Computed values

| crystal | space group | case | functional | remark | E_vac − EF [eV] | lab value |
|---|---|---|---|---|---|---|
| TaCrC2(11-20) surface | P-6m2 | slab thickness = 7.2 Å | PBE | doubtful | 3.6 | - |
| molybdenum(IV) telluride (MoTe2) | P21/m | two-dimensional crystal, 2 monolayers | r2SCAN | - | 4.6 | MoTe2 (1T' (monoclinic), P21/m): work function = 4.5 eV (film, UPS) |
| Ti2InC(11-20) surface | P63/mmc | slab thickness = 6.2 Å | r2SCAN | - | 3.5 | - |
| WSiC2(11-20) surface | P3m1 | slab thickness = 4.7 Å | PBEsol | - | 4.5 | - |
| AuAg | - | (11-20)-oriented film, slab thickness ca. 9 Å, Miller indices {110} in the underlying cubic lattice, Li substitution at the outermost Ag positions | PBE | - | 3.8 | - |
| D0a NbNi3(100) surface | - | slab thickness = 6.3 Å | PBEsol | - | 4.8 | - |
| CuSnO2 | P4mm | sheet, 1 layer | PBE+D3(BJ) | doubtful | 5.1 | - |
| LaCu2Sn2(100) surface | P4/nmm | slab thickness = 4.5 Å | PBE | - | 4.0 | - |